First-principles data

According to r²SCAN0, BaGaGeH in P3m1 (remark: doubtful) has a calculated lowest direct bandgap of 1.621 eV.

In experiments on PbS (rocksalt, Fm-3m) at ambient pressure, the smallest direct gap is 0.41 eV (300 K, direct). At the GGA-PBEsol level, galena (PbS) in Fm-3m (at 1 GPa) (remark: doubtful: the gap is so narrow that the bands may be crossed or inverted) shows a calculated lowest direct bandgap of 0.131 eV.

In the lab, Si (diamond structure, Fd-3m) shows a smallest direct gap of 3.35 eV (at Gamma point). According to rSCAN, hexagonal diamond Si has a calculated lowest direct bandgap of 1.203 eV.

According to LDA (VWN), HfSiC2 in P3m1 (-2.4% strain applied along the [1-100] axis) has a calculated lowest direct bandgap of 1.066 eV.

According to PBE0@PBE, antifluorite Rb2S in Fm-3m (+0.8% biaxial strain in the (001) plane) has a calculated lowest direct bandgap of 4.144 eV.

According to r²SCAN, InAl2PAs2 in I-4m2 (-0.75% equibiaxial strain in (001)) has a calculated lowest direct bandgap of 1.725 eV.

At the HSE06@PBE level, magnesite (MgCO3) in R-3c shows a calculated lowest direct bandgap of 7.669 eV.

According to DFT-LDA, MgCd2S3 in I-4m2 has a calculated lowest direct bandgap of 1.503 eV.

According to GLLB-SC, LiNCO in R3m has a calculated lowest direct bandgap of 8.236 eV.

At the PBE0@PBE level, Ga2InN3 in I-4m2 shows a calculated lowest direct bandgap of 2.372 eV.

According to HSE, CaC2-I (+1.5% strain applied along the [110] axis) has a calculated lowest direct bandgap of 3.657 eV.

As measured, CaCd2P2 (P-3m1) has a band gap of 1.58 eV (powder, photoluminescence). According to PW91+SOC, CaCd2P2 in P-3m1 has a calculated lowest direct bandgap of 0.928 eV.